Simulation summary

karrooite (MgTi2O5) by r2SCAN+U -> V/N 11.4 A^3/atom [experimental value: volume 11.37 Å³/atom (diffraction)]
wurtzite MgSe by HSE06 -> V/N 26.4 A^3/atom
cubic Y12Ni6Zn in Im-3, no. 204 by r2SCAN -> V/N 23.9 A^3/atom
SmNi2As2 in I4/mmm by r2SCAN -> V/N 16.3 A^3/atom
monoclinic SrZnB2O5 in C2, no. 5 by HSE06 -> V/N 12.1 A^3/atom
Ca2NiGaO5 in Ima2 by r2SCAN -> V/N 11.8 A^3/atom
triclinic SbTeSe4 in P-1, no. 2 by r2SCAN+rVV10 -> V/N 32.5 A^3/atom
CCTO (CaCu3Ti4O12) by r2SCAN -> V/N 10.1 A^3/atom [experimental value: volume 10.01 Å³/atom (diffraction)]
cubic Ni7Cu in Fm-3m, no. 225 by r2SCAN -> V/N 10.6 A^3/atom
MgFeC2 in Amm2 by r2SCAN -> V/N 10.6 A^3/atom
monoclinic BiScO3 by HSE06 -> V/N 13.8 A^3/atom [experimental value: BiScO3 (C2): volume 13.73 Å³/atom (diffraction)]
monoclinic Ti4N5 in C2/m, no. 12 by r2SCAN -> V/N 10.3 A^3/atom